DFT results

When Al4P2AsSb (Pmm2, #25) is calculated with GFN1-xTB (tight binding), the cell volume per atom is 22.2 Å^3/atom.
When HgCdSTe (P3m1, #156) ((0001)-plane biaxial strain: +1%) is calculated with HSE, the theoretical band gap is 0.00 eV.
We ran PET-OMat-S+D3(BJ) (machine-learned potential) on B20 CoSi (P2_13, #198) ((001)-plane biaxial strain: -1.5%) and found that its cell volume per atom is 10.3 Å^3/atom.
When 2H-AlCuO2 (P6_3/mmc, #194) ((0001)-plane biaxial strain: -1.2%) is calculated with GGA-PBEsol, the lowest zone-centre optic mode frequency (negative when imaginary) is 74.49 cm^-1 and the average ε_∞ is 5.737. As measured, unstrained AlCuO2 (R-3m) has an electronic permittivity of 5.1 (single crystal, in the basal plane, fit to refractive-index dispersion from interference fringes).
When Ag2Ni3SbO8 (R-3m) (at 4 GPa) is calculated with LDA, the net magnetization is 0.21 μ_B/atom.
When YSrNa3Se4 (P-43m, #215) is calculated with PET-OMat-S (machine-learned potential), the cell volume per atom is 32.9 Å^3/atom.
We ran GGA-PBE on Ti3Ta2Nb2N7 (R3m) (at 3 GPa) and found that its cell length a is 3.049 Å, its cell length c is 53.20 Å, its volumetric mass density is 9.183 g/cm3, its average nearest-neighbour interatomic distance is 2.152 Å, its shortest Nb–neighbor distance in the first coordination shell is 2.191 Å and its maximum first-shell bond length around niobium is 2.234 Å.
When ordered Pd2Ge0.5Sn0.5 (P-6m2, #187) is calculated with r²SCAN, the cell volume per atom is 15.9 Å^3/atom.
When InAgSi2O6 (I-42m) is calculated with LDA, the theoretical lowest direct bandgap is 1.053 eV.
We ran GGA-PBEsol on KAuO2 (Cmcm) (on the lattice of KCuO2) and found that its lowest zone-centre optic mode frequency (negative when imaginary) is -25.29 cm^-1, its average ε_∞ is 3.607 and its polarization-averaged long-wavelength refractive index is 1.899.
We ran GW (G0W0 from PBE) on ordered Sn0.1Si0.4Ge0.5 (I-4, #82) and found that its theoretical band gap is 0.91 eV.
When Mn3MgNa4F12 (Cmmm, #65) is calculated with PBE+U, the cell length a is 8.297 Å, the b is 16.70 Å and the cell length c is 4.119 Å.
When MnLiAsO4 (I-4, #82) is calculated with GGA-PBE, the cell length a is 4.979 Å, the cell length c is 7.952 Å, the volumetric mass density is 3.383 g/cm3 and the average nearest-neighbour interatomic distance is 1.819 Å.
We ran GGA-PBE on Ta2O5 (Pmmn, #59) (+2% equibiaxial strain in (100), other strain components zero) and found that its average nearest-neighbour interatomic distance is 1.914 Å, its shortest O–neighbor distance in the first coordination shell is 1.855 Å and its maximum first-shell bond length around oxygen is 2.275 Å.
When Re2TiTa (P2/m, #10) is calculated with PET-MAD-S 1.6 (machine-learned potential) (remark: without LO-TO splitting), the maximum zone-center phonon frequency (no LO-TO splitting) is 285 cm^-1.
When GaBP2 (P-4m2, #115) (under 20 GPa pressure) is calculated with HSE (remark: doubtful: the step to a band edge, which was taken from another method's bands, may not hold here), the theoretical lowest direct bandgap is 1.074 eV.
When ordered W0.5Mo0.5Te2 (P-6m2, #187) (+3% equibiaxial strain in (0001), other strain components zero) is calculated with WC, the theoretical lowest direct bandgap is 0.719 eV.
When Ga4Se3S (P3m1) (+3.6% shear strain between [11-20] and [0001]) is calculated with PBE+D3(BJ), the CBM effective mass is 0.13 m_0.
When RuCuBaAs2 (I-4m2, #119) ((001)-plane biaxial strain: +0.5%) is calculated with PET-OMAD-S (machine-learned potential), the cell volume per atom is 20.7 Å^3/atom.
We ran GGA-PBE on Pt2LaB (P6_222, #180) and found that its formation enthalpy is -0.93 eV/atom.
When Mg2SrN2 (P4mm, #99) (ε_[100] = -1.5%, uniaxial) is calculated with GW (G0W0 from PBE), the theoretical band gap is 1.94 eV.
We ran SevenNet-0 (machine-learned potential) on PbCdSc4 (P-6m2, #187) and found that its formation enthalpy is -0.31 eV/atom.
When ordered Cd0.8Hg0.2Se (R3m, #160) is calculated with GGA-PBEsol, the formation enthalpy is -0.49 eV/atom.
We ran PBE+D3(BJ) on AgLi3 (Fm-3m, #225) and found that its DOS within ~0.2 eV of E_F is 0.369 states/eV per atom and its mean Fermi velocity ⟨v_F⟩ is 7.457 10⁵ m/s.